monoclinic HfO4V [#12] was studied in DFT (r2SCAN), where its volume equals 13.0 Å³ per atom.
Within DFT (r2SCAN), rhombohedral Al8Mn5 is found to have a volume of 14.5 Å³ per atom.
orthorhombic La2O4Pt [#64] was studied in DFT (r2SCAN), where its volume equals 15.3 Å³ per atom.
Within DFT (r2SCAN), orthorhombic Al9Co3Y2 [#63] is found to have a volume of 15.5 Å³ per atom. Experiment gives it a volume of 15.83 Å³/atom (diffraction).
monoclinic Gd4Te7 [#3] was studied in DFT (r2SCAN), where its volume equals 30.8 Å³ per atom.
tetragonal Ca8MoO32Sr23 [#123] was studied in DFT (r2SCAN), where its volume equals 16.3 Å³ per atom.
Within DFT (r2SCAN), cubic FeNi [#227] is found to have a volume of 11.3 Å³ per atom. Measurements on FeNi (P4/mmm) find a volume of 11.49 Å³/atom (diffraction).
rock-salt BaS was studied in hybrid DFT (HSE06), where its volume equals 32.9 Å³ per atom. Experiment gives BaS (Fm-3m) a volume of 32.58 Å³/atom (diffraction).
Sb4As3 [R-3m] was studied in r2SCAN+rVV10, where its volume equals 26.7 Å³ per atom.
Within DFT (r2SCAN), monoclinic As23Ir8Ta [#6] is found to have a volume of 19.5 Å³ per atom.
Within DFT (r2SCAN), triclinic Hg7TcTe16Tl16 [#1] is found to have a volume of 35.3 Å³ per atom.
orthorhombic BiInTe [#62] was studied in r2SCANh, where its volume equals 36.1 Å³ per atom.
Within DFT (r2SCAN), BaMg2Ag9 [I41/amd] is found to have a volume of 20.4 Å³ per atom.
UCo3 [R-3m] was studied in DFT (r2SCAN), where its volume equals 13.8 Å³ per atom.
Within hybrid DFT (HSE06), monoclinic Bi8In3Nb4O28P [#10] is found to have a volume of 13.5 Å³ per atom.
Bi11SbF36 [C2] (no spin) was studied in r2SCAN0, where its volume equals 12.9 Å³ per atom.